{"formula": "Ta2NbN3", "sg": "Imm2", "case": "(010) surface, 4.5 Å film", "xc": "PW91", "remark": "doubtful: it includes the strain energy of another functional's geometry", "surface formation energy [J m⁻²]": 3.3}
{"formula": "trigonal ordered GaSe0.5S0.5", "sg": "P3m1, trigonal", "case": "two-dimensional (2D) nanosheet, 1 layer", "xc": "HSE06@PBE", "remark": "doubtful", "VBM depth below vacuum [eV]": 6.4}
{"formula": "monoclinic O2Si (010) surface", "sg": "Cc, monoclinic", "case": "4.4 Å film", "experimental value": "O2Si (amorphous): electron affinity 0.9 eV (300 K, approximate)", "xc": "PBE", "CBM depth below vacuum [eV]": 2.9}
{"formula": "orthorhombic Si8Ta3Ti5", "sg": "Pmm2, orthorhombic", "xc": "rVV10", "calculated VBM–CBM gap [eV]": 0.0}
{"formula": "WMoSi4", "case": "(100) film, about 8 Å thick ({001} on the underlying tetragonal axes), with Al for the outermost Si", "xc": "PBE", "average nearest-neighbor distance [Å]": 2.605, "z_max − z_min of the atomic positions [Å]": 6.613, "shortest interatomic distance between a substituted site and the remainder of the film [Å]": 2.631}
{"formula": "omega-phase Zr (0001) surface", "case": "14.5 Å film", "experimental value": "bulk Zr (ω, P6/mmm): band gap 0 eV (a metal, no gap)", "xc": "PBEsol+SOC", "calculated VBM–CBM gap [eV]": 0.0}
{"formula": "monoclinic Hf5N6Nb", "sg": "C2/m, monoclinic", "xc": "LDA", "remark": "doubtful: it includes the strain energy of another functional's geometry", "formation energy from the elements [eV per atom]": -2.1}
{"formula": "rhombohedral PtTe", "sg": "R-3m, rhombohedral", "case": "two-dimensional (2D) nanosheet, 1 layer", "xc": "LDA", "work function Φ [eV]": 4.8}
{"formula": "Lu2AlGaO6", "sg": "R3", "xc": "PBE", "LuAlO3–LuGaO3 mixing energy (R32 endmembers as reference) [meV per atom]": -3.178}
{"formula": "Li", "sg": "Im-3m", "case": "neutral Li vacancy, 32-atom cell, from the pure elements", "experimental value": "Li (Im-3m): vacancy formation energy 0.48 eV (high end of differing experimental values)", "xc": "r2SCAN", "formation energy [eV]": 0.5}
{"formula": "monoclinic ordered AgAsS1.5Te1.5", "sg": "Cm, monoclinic", "xc": "r2SCAN", "remark": "doubtful: it includes the strain energy of another functional's geometry", "formation energy from the elements [eV per atom]": 0.0}
{"formula": "B20 NiSi (001) surface", "case": "6.8 Å film", "xc": "PBE", "average nearest-neighbor distance [Å]": 2.324, "film thickness measured between the outermost atomic centers [Å]": 5.357, "smallest interatomic separation [Å]": 2.292}
{"formula": "CsSrCl3", "sg": "Cmcm", "xc": "PBEsol", "hole conductivity effective mass (directional harmonic mean) [m0]": 1.559, "G_VRH [GPa]": 7.94, "VRH-averaged elastic modulus E [GPa]": 20.90, "isotropic Poisson ratio (VRH)": 0.315, "longitudinal sound speed in the polycrystalline material [km s⁻¹]": 3.001}
{"formula": "rhombohedral C", "sg": "R-3m, rhombohedral", "case": "two-dimensional (2D) nanosheet, 4 layers", "experimental value": "C (graphene monolayer, P63/mmc): work function 4.4 eV (monolayer, UPS)", "xc": "LDA", "work function Φ [eV]": 4.6}
{"formula": "tetragonal ordered LiCl0.5Br0.5 (110) surface", "sg": "P4/mmm, tetragonal", "case": "10.7 Å film", "xc": "PBE", "CBM depth below vacuum [eV]": 1.6}
{"formula": "alpha-cristobalite GeO2", "sg": "P41212", "case": "(001) surface, 9.1 Å film", "experimental value": "bulk GeO2 (rutile, P42/mnm): band gap 4.68 eV (10 K, optical absorption)", "xc": "HSE03", "calculated smallest valence-to-conduction band gap at the same k-point [eV]": 3.465}
{"formula": "Al5P2As3", "sg": "I-4m2", "case": "(100) surface, 4.0 Å film", "xc": "HSE06", "calculated smallest valence-to-conduction band gap at the same k-point [eV]": 3.014}
{"formula": "monoclinic C5Hf2NbTa2", "sg": "C2/m, monoclinic", "case": "B_C center (next to 1 Hf, 2 Nb and 3 Ta), 1 in 15", "xc": "PET-OMat-S (machine-learned potential)", "substitution energy E_sub [eV]": 0.1}
{"formula": "ordered Hf0.5Zr0.5PI0.25Cl0.75", "case": "two-dimensional (2D) nanosheet", "xc": "HSE06@PBE", "remark": "doubtful: the step to a band edge, which was taken from another method's bands, may not hold here", "calculated VBM–CBM gap [eV]": 2.0}
{"formula": "Hf3SnZr4S16", "sg": "C2/m", "xc": "PET-MAD-S 1.6+D3(BJ) (machine-learned potential)", "volume per atom [Å^3/atom]": 23}
{"formula": "MnFeGe4", "sg": "I422", "xc": "MACE-MPA-0 (machine-learned potential)", "volume per atom [Å^3/atom]": 15}
{"formula": "monoclinic ordered RuGe0.5Si0.5 (001) surface", "sg": "P21, monoclinic", "case": "14.5 Å film", "xc": "LDA", "remark": "doubtful: it includes the strain energy of another functional's geometry", "surface formation energy [J m⁻²]": 2.6}
{"formula": "trigonal C3HfTa2", "sg": "P-3m1, trigonal", "case": "neutral Vac_Ta center, 24-atom cell, from the pure elements", "xc": "r2SCAN", "formation energy [eV]": 5.3}
{"formula": "rhombohedral PbSSeSn (11-20) surface", "sg": "R3m, rhombohedral", "case": "6.4 Å film", "xc": "PBE", "CBM depth below vacuum [eV]": 3.9}
{"formula": "orthorhombic IrSi2Ti (010) surface", "sg": "Pmc21, orthorhombic", "case": "14.0 Å film", "xc": "r2SCAN+rVV10", "remark": "doubtful: it includes the strain energy of another functional's geometry", "surface formation energy [J m⁻²]": 1.9}
{"formula": "NbTi3O8", "sg": "P2/m", "case": "neutral O vacancy (site 3 of 4), 24-atom cell, from the pure elements", "xc": "PBEsol", "formation energy [eV]": 5.5}
{"formula": "Rb2PtI6", "sg": "Fm-3m", "case": "(111) surface, 19.3 Å film", "xc": "r2SCAN", "VBM depth below vacuum [eV]": 5.7}
{"formula": "cubic Mn (111) surface", "sg": "Fm-3m, cubic", "case": "14.2 Å film", "xc": "PBEsol", "remark": "doubtful", "density of states within about 0.2 eV of the Fermi energy [states/eV per atom]": 1.304}
{"formula": "monoclinic CaCdCl4", "sg": "C2/m, monoclinic", "case": "two-dimensional (2D) nanosheet, 1 layer", "xc": "PBE+D3(BJ)", "CBM depth below vacuum [eV]": 4.0}
{"formula": "tetragonal ordered In0.25Ga0.25Al0.5N", "sg": "I-4, tetragonal", "case": "Sn_Al center (site 2 of 2), 1 in 8", "xc": "PBE+D3(BJ)", "remark": "doubtful: it includes the strain energy of another functional's geometry", "substitution energy E_sub [eV]": 4.6}
{"formula": "RhCo2", "sg": "Immm", "case": "(001) surface, 7.7 Å film", "xc": "PBEsol", "average nearest-neighbor distance [Å]": 2.448, "film thickness measured between the outermost atomic centers [Å]": 6.094, "smallest interatomic separation [Å]": 2.439}
{"formula": "monoclinic ordered Sn0.25Ge0.75O2", "sg": "C2/m, monoclinic", "xc": "PBEsol", "remark": "doubtful: it includes the strain energy of another functional's geometry", "formation energy from the elements [eV per atom]": -1.7}